HSE06 predicts that SrTaP2O8 [C2/m] has a volume per atom of 13.8 Å3/atom.
HSEsol gives CaNiRuGe2 [I-4m2] a volume per atom of 16.6 Å3/atom.
r²SCAN gives Cu3Sn [I4/mmm] a volume per atom of 14.0 Å3/atom. In experiments on Cu3Sn (Cmcm), the volume is 14.29 Å³/atom (293 K, diffraction).
HSE06 predicts that Bi₂CaAg₄ [R-3m] has a volume per atom of 23.7 Å3/atom.
HISS gives Mg6AlSn [Amm2] a volume per atom of 21.9 Å3/atom.
r²SCAN gives BiScLi₂Te₄ [P2/m] a volume per atom of 28.2 Å3/atom.
vdW-DF-cx gives KFrI₂ [R-3m] (-1.5% equibiaxial strain in (0001)) a volume per atom of 50.6 Å3/atom.
PET-OMAD-S (machine-learned potential) gives Ti₃HfP₂ [I4mm] a volume per atom of 15.0 Å3/atom.
vdW-DF3-opt2 gives GePTe₃ [R-3] (-3% equibiaxial strain in (0001)) a volume per atom of 27.6 Å3/atom.
PET-OMAD-S (machine-learned potential) predicts that Al₃Ga₅N₈ [R3m] has a volume per atom of 11.0 Å3/atom.
MS0 predicts that CaAg2GeS4 [I222] (+1.5% uniaxial strain along [100]) has a volume per atom of 22.6 Å3/atom.
PET-OMAD-S (machine-learned potential) predicts that rock-salt NaCl (+1.6% equibiaxial strain in (110)) has a volume per atom of 22.5 Å3/atom. As measured, unstrained NaCl (Fm-3m) has a volume of 22.42 Å³/atom (295 K, diffraction).